First-principles data

DFT (LDA) gives Ta<sub>2</sub>O<sub>5</sub> (#25) a first-shell Ta bond distance (max.) of 2.288 angstrom.
PW91 predicts that a freestanding sheet of NiO<sub>2</sub> (ε<sub>biax</sub> = +3% in plane) has an EA of 7.0 eV.
SevenNet-0 (machine-learned potential) gives AsBrHg₂ (R3m) (remark: doubtful: it includes the strain energy of another functional's geometry) a ΔH<sub>f</sub> of -0.2 eV per atom.
PBE+U gives Mn<sub>2</sub>BiSb<sub>3</sub>O<sub>8</sub> (#40) a ΔH<sub>f</sub> of -1.8 eV per atom.
DFT (PBEsol) predicts that a freestanding sheet of GeCrTe<sub>3</sub> has an EA of 4.7 eV.
DFT (PBEsol) gives CaGa<sub>2</sub> (#166) (in the unit cell of CaSi<sub>2</sub>) a bulk resistivity × MFP, basal plane of 8.268 10⁻¹⁶ Ω m² and a ρλ product along [001] of 17.37 10⁻¹⁶ Ω m².
SevenNet-l3i5+D3(BJ) (machine-learned potential) gives ordered LiTa<sub>0.5</sub>Nb<sub>0.5</sub>O<sub>3</sub> (#5) (-0.5% axial strain in the [010] direction) a strain energy of 0.141 meV atom⁻¹ and an axial stress under uniaxial loading (tensile positive) of -0.768 GPa.
DFT (r2SCAN) gives ZrTa2MoSi8 (C222) a density of states within about 0.4 eV of the Fermi energy of 0.344 states/eV per atom.
DFT (PBEsol) predicts that WC-type NbN (#187) has a density of states within about 0.2 eV of the Fermi energy of 0.119 states/eV per atom and a relative energy (rocksalt phase = 0) of -166.1 meV atom⁻¹.
DFT (PBEsol) predicts that zinc-blende BN (remark: without LO-TO splitting) has a highest optical phonon frequency at Γ of 1051 cm-1. As measured, BN (F-43m) has a highest zone-centre phonon of 1056 cm⁻¹ (zinc blende (cubic), Raman scattering).
PET-OMAD-S+D3(BJ) (machine-learned potential) predicts that WMoSe4 (P-6m2) (-1.2% biaxial strain in the (0001) plane) has a V/N of 18 Å^3/atom.
DFT (PBEsol) predicts that W<sub>2</sub>MoSi<sub>6</sub> (#21) has a first-shell Mo bond distance (max.) of 2.673 angstrom.